Simulation summary

Q: What does PBEsol give for F4GaLi in P-43m?
A: The atomic volume is 13 A^3/atom.

Task: estimate the PBEsol result for GaBP2 in P-4m2 (at 20 GPa).
Answer: atomic volume 14 A^3/atom

Task: estimate the PET-OMat-S+D3(BJ) (machine-learned potential) result for AlB5N6 in P-62m.
Answer: atomic volume 9 A^3/atom

In the lab, unstrained MgO (Fm-3m) shows a volume of 9.35 Å³/atom (300 K, diffraction).
Task: estimate the RPBE result for rock-salt MgO (under biaxial strain of +2.4% in the (111) plane).
Answer: atomic volume 10 A^3/atom

Q: What does PBEsol give for Ni3Ag3Sn2 in R3m (at 20 GPa)?
A: The atomic volume is 14 A^3/atom.

Q: What does MACE-MPA-0 (machine-learned potential) give for HgO6Pb2Te in Fm-3m?
A: The atomic volume is 15 A^3/atom.

In the lab, unstrained TaN (P-62m) shows a volume of 11.34 Å³/atom (diffraction).
Task: estimate the MACE-MPA-0 (machine-learned potential) result for TaN in P-62m (-0.8% uniaxial strain along [0001]).
Answer: atomic volume 11 A^3/atom

Q: What does MACE-MPA-0 (machine-learned potential) give for Cd6RuPtC2 in P4/mmm?
A: The atomic volume is 18 A^3/atom.

Q: What does PBE give for CrO6VY2 in P4/mmm?
A: The atomic volume is 11 A^3/atom.

Q: What does PBEsol give for HfO4Zr in Cmmm (under 4 GPa)?
A: The atomic volume is 12 A^3/atom.

Task: estimate the PBE result for GeO8Si3 in C2/m (under biaxial strain of -0.5% in the (100) plane).
Answer: atomic volume 8 A^3/atom

Task: estimate the CHGNet 0.3.0 (machine-learned potential) result for In3GaO6 in R3 (-1.6% biaxial strain in the (10-10) plane).
Answer: atomic volume 12 A^3/atom

Task: estimate the PBE result for TaV2MoO6 in R3 (-0.5% uniaxial strain along [0001]).
Answer: atomic volume 11 A^3/atom

Q: What does GFN1-xTB (tight binding) give for Al2Ga3InP6 in Cm?
A: The atomic volume is 23 A^3/atom.

In experiments on MnNi3 (Pm-3m), the volume is 11.60 Å³/atom (diffraction).
Q: What does PBEsol give for L12 MnNi3?
A: The atomic volume is 11 A^3/atom.

Experimentally, Li2AuGa (F-43m) has a volume of 14.81 Å³/atom (diffraction).
Q: What does PBEsol give for Li2AuGa in F-43m?
A: The atomic volume is 14 A^3/atom.